Calculated properties

- nickel iodide NiI₂ (C2/m), -0.8% strain applied along the [100] axis: rVV10 volume per atom 29.5 Å³/atom
- magnesium copper oxide MgCu₄O₅ (R3̄m): PBE net spin moment 0.11 μB per atom
- TaWS₃Se, sheet: RPBE theoretical band gap Eg 0.00 eV
- GeYGa₃Te₇ (P3m1): PET-OMAD-S (machine-learned potential) (remark: doubtful: it includes the strain energy of another functional's geometry) ΔHf -0.39 eV/atom
- chalcopyrite LiInTe₂ (I4̄2d), +1.5% equibiaxial strain in (001): PBE volume per atom 34.3 Å³/atom
- ZrSiO4 (I41/amd), -1.5% biaxial strain in the (100) plane: PW91 direction-averaged hole mass mh (harmonic mean) 2.342 m_e
- vanadium sulfide VS₂ (P3̄m1), (0001) plane strained biaxially by +3.6%, remaining dimensions unchanged: r²SCAN+rVV10 Fermi-level density of states 1.145 states/eV per atom, mean magnitude of the group velocity on the Fermi surface 2.246 10⁵ m/s, strain energy Es 26.46 meV per atom, average of the two in-plane principal stresses (tension taken as positive) 6.385 GPa
- niobium iron nickel silicide Nb₆Fe₈Ni₈Si₇ (Fm3̄m): PBE largest atomic spin magnetic moment 0.320 Bohr magnetons
- GeSe2O6 (P21/c): PBE ΔHf -1.05 eV/atom
- Co3Ag3Al2 (Fmmm): MACE-MPA-0 (machine-learned potential) frequency of the lowest Γ-point optical mode (negative values denote imaginary frequencies) -76.84 cm-1
- TlIn₃PAs₃ (Amm2): PET-MAD-S 1.6 (machine-learned potential) volume per atom 28.3 Å³/atom
- calcium tin titanium oxide Ca₂SnTiO₆ (Pmm2): PBE (remark: without LO-TO splitting) highest-frequency Γ mode without LO–TO splitting 751 cm-1
- Al₅In₃P₂Bi₂Sb₄ (Cm): PET-OMat-S (machine-learned potential) volume per atom 30.5 Å³/atom
- intermetallic HfZrNi₂Sn₂ (R3m), uniaxial [0001] strain of +2%, laterally clamped: LDA average nearest-neighbor distance 2.601 Å, distance from nickel to the closest atom in its first coordination shell 2.598 Å, largest Ni–ligand distance in the first coordination shell 2.656 Å
- potassium tantalum oxide KTaO₃ (R3̄): LDA volume per atom 14.4 Å³/atom [lab value: KTaO3 (Pm-3m): volume 12.69 Å³/atom (298 K, diffraction)]
- CdMgTe2 (P3m1), -0.8% biaxial strain in the (0001) plane: PBE+D3(BJ) theoretical band gap Eg 1.43 eV
- tungsten molybdenum oxide WMoO₆ (P2₁): PET-MAD-S 1.6 (machine-learned potential) B0 69 GPa
- ScInN2 (P-3m1), -2.4% uniaxial strain along [0001]: PBE (remark: doubtful) one-third of the trace of the high-frequency dielectric tensor 10.13, directionally averaged long-wavelength refractive index 3.183
- intermetallic SrZrPd₂Bi₂ (R3m), -1% strain applied along the [11̄00] axis: PBEsol strain energy Es 0.749 meV per atom, stress along the uniaxial loading direction (positive for tension) -0.894 GPa
- intermetallic Gd₃Ni₃Zn (Cmcm): PBE+U lattice constant a 4.125 Å, lattice parameter b 10.00 Å, c-axis lattice parameter 13.28 Å
- Zn₂STe (P4̄m2): PET-OMAD-S (machine-learned potential) (remark: without LO-TO splitting) highest-frequency Γ mode without LO–TO splitting 266 cm-1
- BaSnO3 (Imma), +1.6% uniaxial strain along [001]: HSE06@PBE theoretical direct band gap 2.405 eV [lab value: unstrained BaSnO3 (cubic perovskite, Pm-3m): smallest direct gap 3.57 eV (single crystal, 300 K, STEM-EELS)]
- Nb₂Ti₂CN₃ (Cmmm), -2.25% strain applied along the [001] axis: PBE volume per atom 10.4 Å³/atom
- HfSiO₄ (Cmmm): GW (G₀W₀@PBE) theoretical band gap Eg 3.77 eV [lab value: HfSiO4 (amorphous): band gap 6.0 eV]